Mg2YFe2 (I4/mmm) by LAK -> average volume per atom 21 Å³ per atom
Hf3TiP4 (P3m1), at 7.5 GPa by BLYP -> average volume per atom 17 Å³ per atom
WN2 (P-6m2) by PET-OMAD-S (machine-learned potential) -> average volume per atom 9 Å³ per atom; vs measured: WN2 (R-3m): volume = 13.18 Å³/atom (diffraction)
chalcopyrite CuAlS2 (I-42d), +3% uniaxial strain along [001] by PBEsol+D3(BJ)+U -> average volume per atom 18 Å³ per atom; vs measured: unstrained CuAlS2 (I-42d): volume = 18.38 Å³/atom (diffraction)